[DFT (PBEsol)] orthorhombic Al3NAs2 in Imm2: density = 3.814 g cm⁻³, mean distance to the closest neighbouring atom = 2.097 Å, length of lattice vector a = 3.690 Å, unit-cell edge length b = 11.24 Å, lattice constant c = 5.136 Å, average distance from the N site to its 4 nearest neighbors = 1.981 Å
[r2SCAN+D3(BJ)] trigonal TaPI in P3m1: density = 8.017 g cm⁻³, mean distance to the closest neighbouring atom = 2.601 Å, length of lattice vector a = 3.543 Å, lattice constant c = 25.82 Å
[DFT (PBEsol)] rhombohedral RbNdTe2 in R-3m: density = 5.299 g cm⁻³, mean distance to the closest neighbouring atom = 3.266 Å, length of lattice vector a = 4.573 Å, lattice constant c = 25.17 Å, average distance from the Rb site to its 6 nearest neighbors = 3.625 Å [experiment: a = 4.598, c = 25.365 Å (diffraction)]
[DFT (PBE)] trigonal Pb3Hg3Sb2WO14 in P321: density = 7.243 g cm⁻³, mean distance to the closest neighbouring atom = 2.012 Å, length of lattice vector a = 9.288 Å, lattice constant c = 5.753 Å, average distance from the Hg site to its 4 nearest neighbors = 2.263 Å
[DFT (PBEsol)] Ge2SnO4 in Pbam: density = 5.386 g cm⁻³, mean distance to the closest neighbouring atom = 1.995 Å, length of lattice vector a = 7.213 Å, unit-cell edge length b = 8.999 Å, lattice constant c = 3.115 Å, average distance from the Ge site to its 6 nearest neighbors = 2.565 Å
[DFT (PBE)] tetragonal silver indium oxide (AgInO2) in P4/mmm: density = 4.376 g cm⁻³, mean distance to the closest neighbouring atom = 2.215 Å, length of lattice vector a = 4.430 Å, average distance from the Ag site to its 4 nearest neighbors = 2.215 Å
[DFT (PBEsol)] tetragonal lead titanate in P4mm: density = 7.997 g cm⁻³, mean distance to the closest neighbouring atom = 1.999 Å, length of lattice vector a = 3.875 Å, lattice constant c = 4.190 Å, average distance from the Pb site to its 12 nearest neighbors = 2.843 Å [experiment: density = 7.96 g/cm³, a = 3.905, c = 4.152 Å (tetragonal, 298 K)]
[DFT (PBEsol)] orthorhombic ZrSi3O8 in Cmmm: density = 4.646 g cm⁻³, mean distance to the closest neighbouring atom = 1.813 Å, length of lattice vector a = 6.023 Å, unit-cell edge length b = 6.300 Å, lattice constant c = 5.718 Å, average distance from the Si site to its 6 nearest neighbors = 1.820 Å
[DFT (PBE)] ZrHf3O8 in Cmmm: density = 8.091 g cm⁻³, mean distance to the closest neighbouring atom = 2.106 Å, length of lattice vector a = 6.906 Å, unit-cell edge length b = 6.913 Å, lattice constant c = 6.489 Å, average distance from the Hf site to its 6 nearest neighbors = 2.107 Å
[DFT (PBEsol)] orthorhombic SnC2O6 in C222: density = 3.657 g cm⁻³, mean distance to the closest neighbouring atom = 1.442 Å, length of lattice vector a = 4.437 Å, unit-cell edge length b = 8.860 Å, lattice constant c = 5.514 Å, average distance from the C site to its 4 nearest neighbors = 1.392 Å
[r2SCAN+rVV10] hexagonal InBN2 in P-6m2: density = 5.459 g cm⁻³, mean distance to the closest neighbouring atom = 1.898 Å, length of lattice vector a = 3.288 Å, lattice constant c = 4.992 Å, average distance from the In site to its 3 nearest neighbors = 1.898 Å
[DFT (PBE)] In3Ga2N4As in R3m: density = 6.157 g cm⁻³, mean distance to the closest neighbouring atom = 2.140 Å, length of lattice vector a = 3.578 Å, lattice constant c = 44.87 Å, average distance from the N site to its 4 nearest neighbors = 2.165 Å